Within r²SCAN+rVV10, NaCdAs7O18 (R3m) is found to have a calculated band gap E_g of 3.59 eV. Substitutional Na on the Ca site in Ca2SnS4 (Pnma) was studied in r²SCAN+rVV10, against HSE06's band edges, where its depth of the defect's deepest level from the nearer band edge equals 0.81 eV and its dopant acceptor ionization energy E_A − E_V equals 0.81 eV. Ti7AlBi2O2 (001) (I4/mmm) was studied in DFT (r2SCAN), where its workfunction equals 3.69 eV. Within DD-RSH-CAM with spin-orbit coupling, Bi2Si2O7 (Aea2) is found to have an offset of the lowest direct gap above the band gap calculated with DD-RSH-CAM of 0.04 eV. Within DFT (r2SCAN), Ni3Sb (P-4m2) is found to have a mean atomic volume of 14.5 Å3/atom. Measurements on Ni3Sb (Pmmn) find a volume of 13.02 Å³/atom (diffraction). Y2WIr3 (R-3m) was studied in DFT (r2SCAN), where its mean atomic volume equals 18.4 Å3/atom. Cs3Sc8Zr4O8N8 (R-3m) was studied in r²SCAN+rVV10, where its bulk elastic modulus equals 132 GPa. Within DFT (r2SCAN), Ti2RuIr (P4/mmm) is found to have a mean atomic volume of 14.6 Å3/atom. Within DFT (r2SCAN), Sc6Ti21C26 (Fm-3m) (remark: the magnetic order is undecided) is found to have a magnetization M of 0.02 μB/atom. Within DFT (r2SCAN), Co3B (tricobalt boride) (I4/mcm) is found to have an E_form of -0.07 eV/atom. KMo2O5 (001) (P-1) was studied in DFT (r2SCAN), where its surface energy equals 0.20 J m-2. Within r²SCAN+rVV10, Nb16Sn5C12 (0001) (P63/mmc) is found to have a surface energy of 0.40 J m-2. CsNi10Ge6 (P4/mmm) was studied in DFT (r2SCAN), where its E_form equals -0.11 eV/atom. Within DFT (r2SCAN), Zr (R-3m) is found to have a shear modulus of 35 GPa and an E of 94 GPa. As measured, Zr (P63/mmc) has a shear modulus of 37.5 GPa (298 K, ultrasonic sound velocities) and a Young's modulus of 96.5 GPa (298 K). Ba2PdGeSi2 (P21) was studied in r²SCAN+rVV10, where its theoretical density equals 5.52 g cm⁻³, its decomposition energy (negative if stable) equals 60 meV/atom, its cohesive energy of the solid equals 4.40 eV/atom and its density of states at the Fermi level equals 0.46 per eV per atom. KNa2Sb (Fm-3m) was studied in HSE06 with spin-orbit coupling, where its calculated band gap E_g equals 1.30 eV. In the lab, it shows a band gap of 1.0 eV. Ca2(Se2O5)(SeO3) (P-1) was studied in an optimally tuned hybrid (PBE-based, with a spin-orbit correction), where its calculated energy difference ΔE_g between the smallest direct and fundamental band gaps using the optimally tuned (OT) hybrid equals 0.05 eV. AgS2O7 (silver(II) disulfate) (C2/c) was studied in DFT (r2SCAN) (remark: the magnetic order is undecided), where its magnetization M equals 0.10 μB/atom. Within DFT (r2SCAN), LaNb8O14 (Pbam) is found to have an E_form of -2.78 eV/atom. Within r²SCAN+rVV10, Ta2CSeS (P63mc) is found to have an E_form of -0.95 eV/atom. YAsS3 (Cmc21) was studied in rev-vdW-DF2, where its mean atomic volume equals 23.6 Å3/atom. As2Se3 (C2/m) was studied in r²SCAN+D4, where its magnetization M equals 0.00 μB/atom. As at infinite dilution in CoNi3Si4 (R3) was studied in DFT (r2SCAN), where its solution enthalpy ΔH_sol of arsenic equals 1.46 eV, its E_sol(As) at the solubility limit equals 1.63 eV, its change in crystal volume on incorporating a single arsenic impurity equals 5.3 Å^3 and its excess of the dissolution enthalpy at saturation over its element-referenced value equals 0.17 eV. TlFe(BO3)2 (R-3) was studied in r²SCAN+U, where its magnetization M equals 0.00 μB/atom. Within hybrid DFT (HSE06), RbHgF3 (Pnma) is found to have a magnetization M of 0.00 μB/atom. Within hybrid DFT (HSE06), Li3LaN2 (Ia-3) is found to have a calculated min. direct gap of 2.83 eV. Within DFT (r2SCAN), Ca3V2H4Si2O8 (I41/acd) (remark: the magnetic order is undecided) is found to have a magnetization M of 0.00 μB/atom. Na4Li3Ag2Mg3Te8 (001) (P1) was studied in DFT (r2SCAN), where its surface energy equals 0.30 J m-2. Within the study of adsorption in the RPA (on RPBE's orbitals and structures), Rh7Sn (111) (Fm-3m) is found to have an energy of on-top CO relative to the most favourable alternative site in the random-phase approximation of -0.20 eV. Ti2Os3As (P-3m1) was studied in DFT (r2SCAN), where its E_form equals -0.38 eV/atom. Within r²SCAN+rVV10, SnIr2TeSe2 (P21) is found to have a calculated band gap E_g of 0.00 eV. MgZr4N5 (001) (I4/m) was studied in DFT (r2SCAN), where its workfunction equals 2.02 eV.